r2SCAN predicts that GaSiO<sub>2</sub> (P1) has an atomic volume of 15.1 Å³ per atom.
r2SCAN gives Y<sub>3</sub>Ga<sub>8</sub> (C2/m) (no spin) a ρ<sub>calc</sub> of 6.25 g/cc, a cohesive energy of 3.81 eV atom⁻¹ and a N(E<sub>F</sub>) of 0.251 per eV per atom.
r2SCAN gives Ba5NiO2 (P21/m) a ρ<sub>calc</sub> of 3.76 g/cc, a signed distance to the hull of all other phases (positive above) of 31 meV atom⁻¹, a cohesive energy of 3.93 eV atom⁻¹ and a N(E<sub>F</sub>) of 0.33 per eV per atom.
r2SCAN predicts that SrSiB2O6 (P1) has a compression modulus of 83 GPa.
r2SCAN predicts that Ag<sub>2</sub>HfTiO<sub>5</sub> (P-1) has a ρ<sub>calc</sub> of 7.17 g/cc, a signed distance to the hull of all other phases (positive above) of 67 meV atom⁻¹ and a cohesive energy of 5.80 eV atom⁻¹.
r²SCAN+rVV10 gives K<sub>3</sub>TlAt<sub>4</sub> (P6<sub>3</sub>/mmc) a ρ<sub>calc</sub> of 4.21 g/cc and a signed distance to the hull of all other phases (positive above) of 107 meV atom⁻¹.
RPBE gives Sc<sub>6</sub>Co<sub>8</sub>Ir<sub>8</sub>Si<sub>7</sub> (Fm-3m) (compare: mixture) a V<sub>RPBE</sub> of 14.33 Å³ per atom, an E<sub>form</sub> (GGA-RPBE) of -0.717 eV atom⁻¹ and a largest magnetic moment on any atom in GGA-RPBE of 0.72 Bohr magnetons.
r2SCAN predicts that YNiRuIrPdZn (Cm) has an E<sub>form</sub> of -0.47 eV atom⁻¹.
r2SCAN predicts that Zr3S (Cm) has an atomic volume of 20.1 Å³ per atom.
r2SCAN gives Na2SnRuO6 (No. 14) an atomic volume of 11.3 Å³ per atom.
r2SCAN predicts that Li<sub>6</sub>TiSi (Pmmn) (remark: the magnetic order is undecided) has a max. atomic moment of 0.11 Bohr magnetons, a saturation magnetisation μ_0M_s of 0.01 T and a magnitude of the spin polarisation P at the Fermi energy of 1 %.
Experiment gives Cr2O3(H2O) (phase not stated) a formation enthalpy of -360 kcal/mol (298 K). Experiment gives CrO2H (Pmn21) a volume of 7.70 Å³/atom (diffraction). the learned potential PET-OMATPES, at its own relaxed structure and not DFT's gives CrO<sub>2</sub>H (chromium oxide hydroxide) (Cmc2<sub>1</sub>) a MLIP-relaxed volume of 8.84 Å³ per atom, a formation energy ΔE<sub>f</sub> with structures relaxed and evaluated by a machine-learned interatomic potential of -1.959 eV atom⁻¹ and a MLIP energy above competing phases (MLIP-relaxed structures) of 13 meV atom⁻¹.
Measurements on Mg2SnS4 (orthorhombic, Pnma) find a density of 3.237 g/cm³ (single crystal, calculated from X-ray cell). r²SCAN+rVV10 gives Mg2SnS4 (I-42d) a ρ<sub>calc</sub> of 3.29 g/cc, a signed distance to the hull of all other phases (positive above) of 58 meV atom⁻¹ and a cohesive energy of 3.91 eV atom⁻¹.
r2SCAN gives the (001) face of NaLiMn<sub>2</sub>As<sub>2</sub> (P4/nmm) a specific surface energy of 0.28 J/m2.
r²SCAN with independent particles and HSE06's gap, at long wavelengths predicts that LiSi<sub>3</sub>BO<sub>8</sub> (P1) (gap: HSE06, wavelength: 589, thickness: 500) has a n(0) (IPA) of 1.54 and a static birefringence Δn (IPA) of 0.008.
PBEsol+DMFT at 600 K with a fixed double counting, paramagnetic gives Fe<sub>9</sub>Al<sub>13</sub>Ge<sub>2</sub> (C2/m) (double counting: fixed, bands: pbesol, kelvin: 600) a band gap of the paramagnetic state from DMFT of 0.0 eV, a mass renormalisation factor within DMFT of 1.28, a Sommerfeld parameter γ per f.u. in dynamical mean-field theory (DMFT) of 15.0 mJ/(mol K²), a max. long-lived local moment m<sub>z</sub> (DMFT, PM phase) of 0.18 Bohr magnetons and a largest equal-time local moment along one axis in DMFT of 1.65 Bohr magnetons.
As measured, BaTeO3 (P21/m) has a volume of 18.76 Å³/atom (diffraction). HSE06 gives BaTeO<sub>3</sub> (barium tellurite) (P2<sub>1</sub>/m) an atomic volume of 18.9 Å³ per atom.
r²SCAN+U predicts that Ni<sub>9</sub>O<sub>10</sub> (P-1) has a net magnetic moment μ of 0.00 Bohr magnetons per atom.
r2SCAN gives Sr<sub>3</sub>SnO<sub>4</sub> (R3m) a ρ<sub>calc</sub> of 5.36 g/cc, a signed distance to the hull of all other phases (positive above) of 54 meV atom⁻¹ and a cohesive energy of 5.09 eV atom⁻¹.
G0W0@HSE06 predicts that ZnVO<sub>3</sub> (C2/c) has a G0W0/HSE06 lowest spin-allowed direct bandgap of 2.42 eV, a spin splitting of the conduction band edge (HSE06+G0W0) of 0.49 eV, a HSE06+G0W0 band gap of 2.13 eV and a VBM spin splitting (G0W0, HSE06 starting point) of 1.94 eV.
r²SCAN+rVV10 gives Fr<sub>3</sub>NaPt<sub>2</sub>Sb<sub>4</sub> (Amm2) an atomic volume of 37.4 Å³ per atom.
derived from the RPA on the volume (on r²SCAN's orbitals) gives NiTh<sub>4</sub>N<sub>4</sub> (I4/mmm) a Th mass concentration at the RPA equilibrium volume of 10.28 g/cc.
r²SCAN+U predicts that Cu<sub>2</sub>BeO<sub>3</sub> (I-4m2) has a magnetization allowing for noncollinear spins of 0.00 T and an E<sub>FM</sub> − E<sub>min</sub> (minimum over collinear and non-collinear orders) of 21 meV per magnetic atom.
r2SCAN gives Cs<sub>4</sub>(OH)I<sub>3</sub> (P4mm) a compression modulus of 12 GPa.